HSE06@PBE gives CsAu3PCl [No. 156] a calculated band gap of 1.05 eV.

HSEsol gives half-Heusler ScPdSb (biaxial ε∥ = +1.5%, (110) plane) a calculated band gap of 0.34 eV. When unstrained ScPdSb (F-43m) is measured, the band gap is 0.23 eV.

PBE predicts that α-cristobalite GeO2 (+2% biaxial strain in (001), no Poisson relaxation) has a calculated band gap of 3.07 eV. Experimentally, unstrained GeO2 (rutile, P42/mnm) has a band gap of 4.68 eV (10 K, optical absorption).

HSE06 gives Cu6TaNbSe8 [No. 111] a calculated band gap of 2.30 eV.